Computed values

[r²SCAN] neodymium nickel arsenide (NdNi2As2) (I4/mmm, tetragonal) (remark: 4f moments left out): magnetic moment = 0.00 μB per atom
[r2SCAN+rVV10] LiYF4 (I41/a): volume = 11.8 Å3/atom [measured: volume 11.93 Å³/atom (diffraction)]
[r2SCAN+rVV10] chalcopyrite copper iron sulfide(112) (remark: may be polar): surface formation energy = 0.88 J/m2
[RPBE] niobium vanadium indium carbide (NbVIn2C) (R3m, rhombohedral), (0001) surface plane: dissociative adsorption barrier of gas-phase H2 (RPBE) = 1.08 eV, RPBE transition-state energy for H2 dissociation = 1.08 eV, RPBE dissociative adsorption energy of H2 (adjacent fragments) = 0.46 eV
[r2SCAN+rVV10] scandium oxyhydroxide (Pmn21, orthorhombic): magnetic moment = 0.00 μB per atom
[r2SCAN+rVV10] Hf8P9Se7 (P4mm, tetragonal): bulk elastic modulus = 114 GPa
[HSE06] rubidium titanium oxide (Rb4TiO4) (P-1, triclinic): calculated band gap = 4.31 eV
[r2SCAN+rVV10] chalcopyrite copper aluminum disulfide: mass density = 3.53 g/cm³, energy relative to the most stable decomposition products = -53 meV atom⁻¹, cohesive energy = 4.48 eV per atom [measured: density 3.47 g/cm³ (chalcopyrite)]
[r²SCAN] Y3ThP4 (Pm-3m): volume = 23.6 Å3/atom
[r²SCAN] lutetium tantalate (I41/a, tetragonal): mass density = 9.74 g/cm³, energy relative to the most stable decomposition products = 15 meV atom⁻¹, cohesive energy = 7.41 eV per atom [measured: LuTaO4 (phase not stated): density 9.75 g/cm³]
[r²SCAN] Na2SnCl6 (P312): mass density = 2.63 g/cm³, energy relative to the most stable decomposition products = 17 meV atom⁻¹, cohesive energy = 3.05 eV per atom
[PBE] NbGeSb (I4/mmm): mass density = 8.13 g/cm³, energy relative to the most stable decomposition products = 151 meV atom⁻¹, cohesive energy = 4.65 eV per atom, density of states at the Fermi energy = 0.63 per eV per atom
[RPBE] Os3Au/Ru(0001) at −1% strain, 300 °C, 10000 Pa (remark: counted from water less hydrogen): energy of O(ads) = -0.13 eV
[RPBE against the same mixture] intermetallic BaAl3 (Cmcm, orthorhombic), compare: mixture: RPBE reaction energy for formation from the competing phases = 22 meV atom⁻¹
[PBE] intermetallic ThUGa6 (Fm-3m, cubic): mass density = 8.95 g/cm³, energy relative to the most stable decomposition products = 39 meV atom⁻¹, cohesive energy = 3.89 eV per atom, density of states at the Fermi energy = 0.71 per eV per atom
[band alignment in G0W0 (on r2SCAN's bands)] MgInIO6(110) (P42nm, tetragonal): E_vac − E_VBM at the G0W0 level = 9.84 eV, one-shot GW electron affinity at the most stable facet = 6.23 eV